First-principles data

r2SCAN+rVV10 run on BaInGeH (R3m) finished: energy of formation = -0.47 eV/atom
r2SCAN meta-GGA run on Rb3GdV2O8 (P-3m1), O self-interstitial (O_i) finished: binding energy of one added O atom = -0.78 eV, volume that one added O atom takes up = 7.2 Å³, change of the cell's net moment with one O atom added = 0.00 μB
r2SCAN meta-GGA run on BaMgSiO4 (P6_3) finished: volume = 15.1 Å³/atom
r2SCAN+rVV10 run on Ga2Al3Ge3Te4 (P-3m1) finished: volume = 28.0 Å³/atom
HSE06 hybrid DFT run on NaLiAl2O4 (R-3m) finished: energy of formation = -2.73 eV/atom
VASP (RPBE) run on Pd3Ag/Pd(111) at −2% strain, 50 °C finished: d-band centre = -1.59 eV, lowest exchange energy with the second layer = 0.20 eV, CO adsorption energy = -1.62 eV, CO coverage = 0.50 ML
HSE06 hybrid DFT run on Cs8S11 (Pm) finished: calculated least direct gap = 2.30 eV
r2SCAN meta-GGA run on AcAuTl (F-43m), (331) surface finished: surface energy = 0.78 J/m2
Our DFT code (PBEsol) run on Si: the Si(001) surface with 1 C, 2 Si and 2 H added, structure c1cd03 finished: energy from the start = -0.16 eV
DFT (PBE) run on H in Al containing 1000 ppm Y at 150 °C finished: migration barrier = 0.152 eV, trap's binding energy = 0.236 eV
r2SCAN meta-GGA run on NaVN2 (Pna21) finished: energy of formation = -0.92 eV/atom
r2SCAN meta-GGA run on YGa (Pm-3m) finished: energy of formation = -0.65 eV/atom; vs measured: YGa (Cmcm): formation enthalpy = -140 kJ/mol (powder, high-temperature direct synthesis calorimetry)
HSE with 25% exact exchange (33% in cubic BN) run on BAs:Be ([Be] = 10^19.1 cm⁻³, growth temperature 900 °C, anion share 0.5) finished: log10 of the holes per cm³ = 19.10, acceptor level = 0.0488 eV, log10 of the solubility per cm³ = 19.02, supersaturation = 0.0357 eV
DFT (PBEsol) run on GaIn3P2Sb2 on InAs at +0.8% strain, cation first finished: size of the barrier's strain = 0.707 %
r2SCAN+rVV10 run on CsMo2As2(0 0 1) (I4/mmm) finished: work function = 1.16 eV
r2SCAN+rVV10 run on PbBr(1 0 5) (I4/mmm) finished: surface energy = 0.16 J/m2